DFT results

When hexagonal Nb2BeBP (P-6m2, no. 187) is calculated with r2SCAN, the calculated Eg is 0.0 eV.
We ran r²SCAN+rVV10 with independent particles and HSE06's gap on cubic BaSn2S5 (Fd-3m, no. 227) and found that its polarization anisotropy of the absorption onset is 0.00 eV and its optical absorption coefficient α at 589 nm is 0.00 per μm.
When Sr3Pb4Te7 (R3) is calculated with r²SCAN+rVV10, the volume is 36 Å3/atom.
We ran r²SCAN+rVV10 on LaSbS (P4/nmm) and found that its calculated density is 6.16 g/cc, its formation energy with respect to competing phases is -89 meV/atom, its energy of cohesion is 5.21 eV atom⁻¹ and its total density of states (TDOS) at EF is 0.09 per eV per atom.
When CsTlO2 (C2/m) is calculated with r2SCAN, the net magnetic moment μ is 0.0 μ_B/atom.
When rhombohedral Zr2ZnAl3 (R-3m, no. 166) is calculated with phonons alone in r²SCAN, at 300 K, the r2SCAN electron mean free path at 300 K is 11.6 nm.
We ran r2SCAN on Li2MgGe3 (I41/amd) and found that its width of the photon-energy interval showing hyperbolic behaviour is 0.00 eV, its C* value in CIELAB colour space is 2, its CIE L* is 83, its color coordinate a* is 0.00, its colour coordinate b* is -2 and its minimum plasma frequency over polarization directions is 5.29 eV.
When rhombohedral B3AsP2 (R3m, no. 160) is calculated with r2SCAN, the electron density-of-states effective mass is 2.561 m_0, the minimum directional electron effective mass is 0.26 m_0, the electron effective mass in the heaviest direction is 1.06 m_0, the CB to CB+1 separation ΔE at the CBM k-point is 0.84 eV, the m*_DOS,h is 0.68 m_0 and the hole effective mass in the lightest direction is 0.32 m_0.
When monoclinic WB2O6 (Cm, no. 8) is calculated with HSE06, the calculated min. direct gap is 4.90 eV and the calculated band gap in the presence of spin-orbit coupling is 4.42 eV.
When tetragonal HgZn(SCN)4 (I-4, no. 82) is calculated with DD-r²SCANH with spin-orbit coupling, the calculated Eg is 4.9 eV.
We ran r²SCAN+rVV10 on rhombohedral Ca2SbI (R-3m, no. 166) and found that its heat of formation is -1.5 eV atom⁻¹.
We ran r2SCAN on hexagonal Nb2AlN (P63/mmc, no. 194) and found that its calculated Eg is 0.0 eV.
We ran r2SCAN on Heusler Pd2TiSn (Fm-3m) and found that its net magnetic moment μ is 0.0 μ_B/atom.
We ran r2SCAN on Li5BaF7 (P31c) and found that its calculated Eg is 8.7 eV.
When orthorhombic Ta3CAs (Cmcm, no. 63) is calculated with r²SCAN, from the optical spectrum, the intraband plasma frequency is 4.71 eV.
When Sr2ZnWO6 (P21/c) is calculated with r2SCAN, the volume is 12 Å3/atom. Experiment gives Sr2ZnWO6 (P21/c) a volume of 12.52 Å³/atom (diffraction).
We ran r²SCAN+rVV10 on Cs2KLuF6 (Fm-3m) and found that its volume is 20 Å3/atom.
We ran optB86b-vdW on TiOI2 (Imm2) and found that its heat of formation is -1.6 eV atom⁻¹.
We ran r2SCAN on trigonal Bi(IO3)2Cl (P3, no. 143) and found that its volume is 21 Å3/atom.
We ran HSE06 on CsBiOSe (Cmc21) and found that its net magnetic moment μ is 0.0 μ_B/atom.
When tetragonal TiGa2Al (I4/mmm, no. 139) is calculated with r2SCAN, the volume is 15 Å3/atom.
When orthorhombic K2TiO3 (potassium metatitanate) (Cmcm, no. 63) is calculated with r²SCAN+rVV10, the heat of formation is -2.7 eV atom⁻¹. As measured, it has a formation enthalpy of -1610 kJ/mol.
When monoclinic B2S3 (diboron trisulfide) (P21/c, no. 14) is calculated with r²SCAN+rVV10, the volume is 20 Å3/atom. As measured, it has a volume of 20.04 Å³/atom (diffraction).
When orthorhombic Au2HgP2 (Cmcm, no. 63) is calculated with r2SCAN, the net magnetic moment μ is 0.0 μ_B/atom.